Computed values

Ba2FeO6Ta (space group P4/mmm, no. 123), ferromagnetic configuration / GGA-PBE / enthalpy of formation -2.55 eV per atom
CdHgZnTe3 (space group P3m1) / Stillinger-Weber (force field) / elastic constant C44 14.57 GPa / Poisson's ratio from the Hill-averaged bulk and shear moduli 0.329 / longitudinal acoustic velocity (polycrystalline average) 3.261 km/s / aggregate shear-wave velocity V_S 1.646 km/s / Debye characteristic temperature from elastic data 173.3 K
ordered Mg0.5Zn0.5O (space group P3m1, no. 156), under biaxial strain of -3% in the (10-10) plane / rigid-ion Morse (force field) / E(ε) − E(0) 20.56 meV per atom / average in-plane stress (tensile positive) -12.43 GPa
Ca2CrPO6 (space group Cmc21) / r2SCAN meta-GGA / theoretical k-mesh bandgap (can be wider than the actual bandgap, values under 0.1 eV given as 0) 0.55 eV
SiTaTi (space group Ima2, no. 46) / GGA-PBEsol / theoretical band gap 0.00 eV
ordered HfSe0.75S1.25 (space group Cm, no. 8) / r2SCAN+rVV10 / theoretical smallest direct gap 1.240 eV
ordered Mg0.25Hg0.25Zn0.5O (space group P3m1, no. 156), shear strain of +6.75% between the [0001] and [1-100] directions / GGA-PBE (remark: without LO-TO splitting) / highest-frequency Γ mode without LO–TO splitting 556 cm⁻¹
Br3Cs2I3W (space group R3m, no. 160) / GGA-PBE / DOS near E_F (about ±0.2 eV) 1.163 states/eV per atom
CdN2Sn (space group R3m, no. 160) / MS2 / DOS near E_F (about ±0.2 eV) 0.157 states/eV per atom / average v_F 1.917 10⁵ m/s
S2Sn, two-dimensional (2D) nanosheet, in-plane ε_xx = ε_yy = +1.5% / GGA-PBEsol / m_e* 0.38 mₑ
In2NiPdSn4 (space group P-3m1, no. 164) / vdW-DF-C09 / DOS near E_F (about ±0.2 eV) 0.417 states/eV per atom
orthorhombic tridymite (O2Si) (space group C2221, no. 20) / PBE0@PBE / theoretical band gap 8.10 eV [lab value: O2Si (P3121): band gap = 8.6 eV (XPS valence edge plus core-level electron energy loss onset)]
ordered MnS0.5Te0.5 (space group P21/m, no. 11), uniaxially strained by -2.4% along [001], zero transverse strain / SevenNet-0 (machine-learned potential) / E(ε) − E(0) 3.291 meV per atom / uniaxial normal stress (compression negative) -2.163 GPa
CoGe4NiPd2 (space group Pm, no. 6), +1.5% uniaxial deformation along [001] / DFT-LDA / DOS near E_F (about ±0.2 eV) 0.314 states/eV per atom / E(ε) − E(0) 1.284 meV per atom / uniaxial normal stress (compression negative) 1.868 GPa
Br4InNa (space group P3m1, no. 156), -0.5% uniaxial deformation along [11-20] / PBE+D3(BJ) / a-axis length 4.154 Å / lattice parameter c 11.10 Å / density 4.596 g/cm³ / average distance from each atom to its closest neighbor 2.873 Å / minimum first-shell distance around Br 2.836 Å / longest Br–X distance (X = first-shell neighbor) 3.317 Å
hcp Cd (space group P63/mmc, no. 194) / r2SCAN meta-GGA / DOS near E_F (about ±0.2 eV) 0.213 states/eV per atom / average v_F 13.88 10⁵ m/s